When tetragonal CaAg₂GeO₄ (space group No. 121) is calculated with GGA-PBEsol, the volume is 15.0 A^3/atom.
When hexagonal silica (space group No. 180) (-0.75% [11̄00] uniaxial strain) is calculated with GGA-PBEsol, the volume is 13.8 A^3/atom. Experiment gives unstrained SiO2 (P6222) a volume of 13.23 Å³/atom (diffraction).
When trigonal PbHgS₂ (space group No. 156) is calculated with rev-vdW-DF2, the volume is 29.4 A^3/atom.
We ran GGA-PBE on monoclinic ordered Ge₀.₈Si₀.₂ (space group No. 12) and found that its volume is 23.2 A^3/atom.
When orthorhombic TiVO₄ (space group No. 65) (-0.5% [001] uniaxial strain) is calculated with GGA-PBEsol, the volume is 10.0 A^3/atom.
We ran GGA-PBEsol on rhombohedral InGaNSb (space group No. 160) and found that its volume is 21.3 A^3/atom.
We ran CHGNet 0.3.0 (machine-learned potential) on monoclinic hexavanadium tridecaoxide (space group No. 12) (under biaxial strain of -0.5% in the (001) plane) and found that its volume is 12.1 A^3/atom. Experiment gives unstrained V6O13 (C2/m) a volume of 11.49 Å³/atom (diffraction).
When BaMn2As2 (space group I4/mmm) (+3% biaxial strain in the (110) plane) is calculated with SevenNet-0 (machine-learned potential), the volume is 22.0 A^3/atom.
When cubic ordered Sn₀.₅Si₀.₅O₂ (space group No. 216) is calculated with LDA, the volume is 21.5 A^3/atom.
When CsCl-type LaHg (space group No. 221) is calculated with MACE-MPA-0 (machine-learned potential), the volume is 30.1 A^3/atom. In the lab, it shows a volume of 28.85 Å³/atom (diffraction).
When orthorhombic ordered Ge₀.₂₅Si₀.₇₅O₂ (space group No. 65) (under biaxial strain of -1.6% in the (001) plane) is calculated with PET-OMAD-S+D3(BJ) (machine-learned potential), the volume is 7.9 A^3/atom.
When Rb2PbCl6 (space group Fm-3m) is calculated with GGA-PBEsol, the volume is 29.4 A^3/atom. As measured, it has a volume of 29.46 Å³/atom (diffraction).
When tetragonal ordered Cd₀.₅Hg₀.₅O (space group No. 123) (+1.5% [100] uniaxial strain) is calculated with GGA-PBEsol, the volume is 13.7 A^3/atom. Experiment gives unstrained Cd0.5Hg0.5O (C2/m) a volume of 15.04 Å³/atom (diffraction).
We ran PBE+D3(BJ) on Ga2AlB3N6 (space group Amm2) (at 1.5 GPa) and found that its volume is 11.1 A^3/atom.
We ran PET-OMat-S (machine-learned potential) on rhombohedral aluminum telluride (space group No. 146) and found that its volume is 33.0 A^3/atom.
We ran GGA-PBEsol on monoclinic Pb₂WO₅ (space group No. 12) and found that its volume is 17.4 A^3/atom.